tetragonal Co2TiSi2 in I4/mmm
functional: MVS
computed band gap: 0.00 eV

orthorhombic ordered InAs0.5Sb0.5 in Pmn2_1
functional: HSE06 hybrid DFT
computed band gap: 0.00 eV
experiment: InAs0.5Sb0.5 (alloy, zinc blende, F-43m): band gap = 0.11 eV (film, 5 K, magneto-infrared transmission)

vacancy-ordered double perovskite rubidium hexachlorostannate
functional: r2SCAN meta-GGA
computed band gap: 3.06 eV
experiment: optical gap = 4.42 eV (powder, diffuse reflectance)

orthorhombic Ti3Sn in Cmcm, -1.5% biaxial strain in the (001) plane
functional: AM05
computed band gap: 0.00 eV

orthorhombic Y4CoCuS2 in Amm2, +3% biaxial strain in the (001) plane
functional: SCAN
computed band gap: 0.00 eV

orthorhombic CoC4N2H4Cl2 in Cmmm
functional: SOGGA11
computed band gap: 0.27 eV

CdZn3Se4 in I-42m
functional: DFT-LDA
computed band gap: 0.99 eV
experiment: CdZn3Se4 (alloy, F-43m): band gap = 2.46 eV (film, 15 K, photoluminescence)

tetragonal ordered GeTe0.5Se0.5 in P4/mmm, -0.5% uniaxial strain along [110]
functional: rev-vdW-DF2
computed band gap: 0.00 eV

monoclinic Bi5SiS5 in C2/m
functional: DFT (PBEsol)
computed band gap: 0.00 eV

orthorhombic SrCuO2 in Cmcm, +1% uniaxial strain along [010]
functional: HSE06 hybrid DFT
remark: doubtful
computed band gap: 0.40 eV
experiment: SrCuO2 (Cmcm): optical gap = 1.42 eV (roughly, for light polarised along the Cu–O chains, at 300 K, by optical absorption and photoreflectance, on a single crystal)

Y4O3 in R-3m, at 4 GPa
functional: r2SCAN meta-GGA
computed band gap: 0.00 eV

tetragonal BaScGeF in P4/nmm, on the lattice of BaAlGeF
functional: HSE06 hybrid DFT
remark: doubtful
computed band gap: 0.26 eV

hexagonal Lu3CuGeS7 in P6_3
functional: r2SCAN meta-GGA
computed band gap: 1.95 eV

tetragonal Sn2CuTe2F2 in P-4m2
functional: DFT (PBEsol)
computed band gap: 0.00 eV

trigonal ZrPt2SSe5 in P3m1
functional: r2SCAN meta-GGA
computed band gap: 0.15 eV

tetragonal Al7PSb6 in I-4m2, +1.5% uniaxial strain along [100]
functional: r²SCANh
computed band gap: 1.52 eV

trigonal Mg3Nb6O11 in P-3m1, -0.75% biaxial strain in the (10-10) plane
functional: DFT (PBEsol)
remark: doubtful: the gap is so narrow that the bands may be crossed or inverted
computed band gap: 0.10 eV

Pt2AgCuAl6 in P3m1
functional: rMS-RPBEl
computed band gap: 0.00 eV

tetragonal Zr5Te4 in I4/m, +2% uniaxial strain along [100]
functional: DFT (PBEsol)
computed band gap: 0.00 eV

rhombohedral Sn4Ge5Si5 in R3m, +2% biaxial strain in the (0001) plane
functional: HSE06 hybrid DFT
computed band gap: 0.00 eV

rhombohedral Pb4SnS3Te2 in R3m
functional: HSE06 hybrid DFT
computed band gap: 0.74 eV

C8H26Al2N4 in P-1
functional: DD-PBE0
computed band gap: 6.90 eV

orthorhombic ordered Cs0.75Na0.25Se in Immm, on the lattice of Cs3NaTe4
functional: MS2
computed band gap: 1.16 eV

C12Cl8N4S2 in C2/m, at 3 GPa
functional: r²SCAN+rVV10
remark: doubtful: the gap is so narrow that the bands may be crossed or inverted
computed band gap: 0.13 eV

orthorhombic sulphur dioxide in Aea2
functional: GW (G₀W₀@r²SCAN)
computed band gap: 7.03 eV

orthorhombic MnAu2In in Pmmm
functional: DFT-LDA
computed band gap: 0.00 eV

trigonal SrPbH2O2ClBr in P3m1, +1.6% uniaxial strain along [11-20], other dimensions held
functional: B1WC
computed band gap: 4.07 eV

cubic In3S4 in Fd-3m, +1% uniaxial strain along [001], other dimensions held
functional: r²SCAN-L
computed band gap: 0.00 eV

triclinic C8H6O4 in P-1
functional: r²SCAN+D3(BJ)
computed band gap: 2.84 eV

FeB-type TiSi in Pnma, +6.75% shear strain between [001] and [010]
functional: HSE06 hybrid DFT
computed band gap: 0.00 eV
experiment: unstrained TiSi (Pnma): band gap = 0 eV (metallic, no gap)

Al2B4N3As3 in Amm2, on the lattice of Ga2B4N3As3
functional: HSE06+D3(BJ)
computed band gap: 0.92 eV

orthorhombic IrCo3Ni in Imm2, -2% biaxial strain in the (010) plane
functional: DFT (PBEsol)
computed band gap: 0.00 eV